Computed values

According to DFT-HSE06, neutral antisite gallium on the indium sublattice (GaIn) in InGaS₃ [No. 161] (40-atom host supercell) has a calculated largest spacing between adjacent energy levels near the Fermi level of 1.300 eV and a calculated occupied-unoccupied gap of 1.300 eV. Experiment gives undoped InGaS3 (P61) a band gap of 2.73 eV (imaging spectroscopic ellipsometry).